formula  space group  case  theory  result  experiment
Cu2CdGeTe3S  Cm  -  HSE  formation energy from the elements -0.34 eV/atom  -
In7AlP8  F-43m  interstitial S  r²SCAN  binding energy (BE) of one additional S atom -0.68 eV; relaxation volume of one S interstitial 22.2 Å³; change in total magnetic moment of the cell on adding one S atom 0.00 μ_B  -
ScPuO4  R-3m  -  r²SCAN  flatness of the Wulff construction 1; formation energy of a 5 nm nanoparticle -3.293 eV/atom  -
CaNbO4  P21/c  -  HSEsol  formation energy from the elements -2.76 eV/atom  -
Ti3InC4  Pm-3m  -  r²SCAN  volume per atom 11.0 Å3/atom  -
Be8SnSi7As4P12  P1  -  HSE  formation energy from the elements -0.39 eV/atom  -
Li2BaMg2Si2  R-3m  -  r²SCAN+rVV10  volume per atom 22.3 Å3/atom  volume = 22.52 Å³/atom (293 K, diffraction)
Li2TcF6  P-31m  -  r²SCAN+rVV10  shear modulus of elasticity 43 GPa; elastic modulus 109 GPa  -
ScTiO  P3m1  -  r²SCAN  shear modulus of elasticity 86 GPa; elastic modulus 214 GPa  -
2H-BaMnO3  P63/mmc  -  r²SCAN+U  density 5.83 g/cc; E_hull (compound itself excluded from the hull) -25 meV atom⁻¹  BaMnO3 (β, hexagonal, P63/mmc): density = 6.11 g/cm³ (X-ray density)
PbTi(BO3)2  R-3  (10-14) surface plane  r²SCAN  surface energy σ 0.58 J m-2  -
orthorhombic Cu3Ge  -  (001) surface plane  the study of adsorption in BEEF-vdW (on RPBE's structures)  BEEF-vdW ensemble spread of the S* binding energy 0.18 eV  -